First-principles data

| Compound | Symmetry | System | Method | Remark | Calculated E_g [eV] | experimental value |
|---|---|---|---|---|---|---|
| 3R-gallium monoselenide | - | +0.5% uniaxial strain along [11-20] | r2SCAN+D3(BJ) | - | 1.4 | unstrained GaSe (R3m): band gap = 2.1 eV (Photoluminescence) |
| WInO₄ | No. 164 | -3% biaxial strain in the (10-10) plane | PBEsol | - | 3.1 | - |
| molybdic anhydride | No. 63 | +0.5% uniaxial strain along [010] | r2SCAN+rVV10 | - | 0.3 | unstrained MoO3 (Pnma): optical gap = 3.05 eV (approximate) |
| MnCo₂In₃ | No. 123 | - | HSE06 | - | 0.0 | - |
| RhSbS | No. 31 | +1.5% uniaxial strain along [100] | rSCAN | doubtful: the gap is so narrow that the bands may be crossed or inverted | 0.1 | - |
| Mg3LaSc2 | P4/mmm | - | HSE12+SOC | - | 0.0 | - |
| Al₃BN₄ | No. 187 | - | HSE06 | - | 3.5 | - |
| TiRe3S4Se4 | P3m1 | - | rVV10 | - | 0.0 | - |
| SiC | P3m1 | +1% biaxial strain in the (11-20) plane | GW (G₀W₀@r2SCAN) | - | 2.7 | unstrained SiC (4H, P63mc): band gap = 3.3 eV (indirect) |
| CaF2 | P63/mmc | at 4 GPa | HSE06 | - | 8.4 | CaF2 (Fm-3m) at ambient pressure: band gap = 11.6 eV |
| PbS | Cmcm | - | DD-RSH-CAM | - | 1.5 | PbS (cubic, Fm-3m): band gap = 0.41 eV (298 K) |
| plumbic oxide | No. 141 | +3% biaxial strain in the (100) plane | HSE06 | doubtful | 0.5 | unstrained PbO2 (β, P42/mnm): optical gap = 1.7 eV |
| C₆H₁₀N₄O | No. 2 | - | HSE06+D3 | - | 5.1 | - |
| SrPbSn2O6 | I-42m | -1.5% biaxial strain in the (100) plane | HSE06 | - | 3.1 | - |
| V2Fe3Al | P4/mmm | - | r2SCAN | doubtful | 0.0 | - |
| stannic fluoride | No. 15 | - | GW (G₀W₀@r2SCAN) | - | 6.7 | - |
| ZrSc₂Pt₃Zn₃ | No. 38 | - | HSE12 | - | 0.0 | - |
| Au₆Ge₅ | No. 12 | on the lattice of Au6Sn5 | HSEsol | - | 0.0 | - |
| TaSb₂BiO₁₀ | No. 8 | at 8 GPa | r2SCAN | doubtful | 1.0 | - |
| Sc₄WMn₅ | No. 123 | spins alternating (100) planes | HSE06 | - | 0.0 | - |
| potassium metaniobate | No. 99 | - | r2SCAN | - | 2.0 | - |
| Pt₆NiBi | No. 123 | - | HSE06 | - | 0.0 | - |
| strontium indium oxide | No. 40 | +0.75% biaxial strain in the (001) plane | r2SCAN | - | 1.8 | unstrained SrIn2O4 (tunnel structure, Pnma): band gap = 3.6 eV |
| CrRePt₆ | No. 123 | - | r2SCAN | - | 0.0 | - |